Task: estimate the PBE result for cubic perovskite PbMoO3 (Pm-3m) (at 2 GPa).
Answer: atomic volume 12.9 Å3/atom

Task: estimate the MACE-MPA-0 (machine-learned potential) result for VTaO4 (No. 65).
Answer: atomic volume 11.6 Å3/atom

Q: What does MACE-MPA-0 (machine-learned potential) give for PbSi9 (I-4m2)?
A: The bulk modulus B is 73 GPa.

Task: estimate the PW91 result for YTaO4 (P-4m2) (at 3 GPa).
Answer: atomic volume 11.4 Å3/atom
In the lab, YTaO4 (P2/c) at ambient pressure shows a volume of 12.21 Å³/atom (diffraction).